Cu3In2AlO6, (100) film, about 14 Å thick (on the ordered crystal's own axes) by PBEsol -> electron affinity 5.55 eV
tetragonal HfZrGe₂O₈ (I-4m2) by MACE-MPA-0 (machine-learned potential) -> bulk modulus 194 GPa
HfNbSeSTe₂, As_{Se} center in a sheet, site fraction 1/6 by r2SCAN -> density of states within about 0.4 eV of the Fermi level 0.416 states/eV per atom
rock-salt ScN, (110) surface, d_slab = 11.1 Å by PBEsol -> work function 3.19 eV
monoclinic Ta₂W₂Mo₃ (C2/m), (110) surface, d_slab = 13.1 Å by PBEsol -> computed band gap 0.00 eV
InGa3B2P6 (P3m1) by PBEsol -> computed gap between filled and empty levels 0.154 eV
hexagonal ZrN (P6₃/mmc), neutral V_{N} center, supercell of 36 atoms, under nitrogen-rich conditions by PET-OMat-S (machine-learned potential) -> defect formation energy 3.43 eV
cubic MnCoNi₂ (F-43m), (110) surface, d_slab = 4.0 Å by PBEsol -> work function 4.74 eV
MgZnO2 (P3m1) by rigid-ion Morse (force field) -> volume 11.8 Å³/atom
triclinic Cd₈Zn₄Se₅S₃Te₄ (P1) by revPBE+D3(BJ) (remark: doubtful: it includes the strain energy of another functional's geometry) -> energy of mixing from Cd2ZnSe2Te and Cd2ZnS2Te in the Cm structure -2.624 meV/atom
trigonal Ca₄SbAsSe (P3m1) by PBEsol -> mean electron mass 0.79 m_e
α-quartz GeO₂ (P3₂21) by PBE -> volume 14.4 Å³/atom; vs lab value: volume 13.53 Å³/atom (diffraction)
wurtzite ZnTe, (11-20) surface, d_slab = 10.9 Å by r2SCAN -> electron affinity 3.22 eV; vs lab value: ZnTe (F-43m): electron affinity 3.5 eV (300 K)
cubic Hf₄CN₃ (Pm-3m) by SevenNet-0 (machine-learned potential) -> shear modulus (Hill average) 111.1 GPa, Young's modulus (Hill average) 291.4 GPa, energy of mixing from HfN and HfC in the Fm-3m structure -42.30 meV/atom, Poisson's ratio (Hill average) 0.312, longitudinal speed of sound in a polycrystal 5.501 km/s, transverse speed of sound in a polycrystal 2.877 km/s
rock-salt PbS, (001) surface, d_slab = 14.8 Å by PBE (remark: doubtful: it includes the strain energy of another functional's geometry) -> surface energy 0.19 J/m2
monoclinic InScO₃ (C2/m) by HSE06 -> computed smallest direct gap 4.642 eV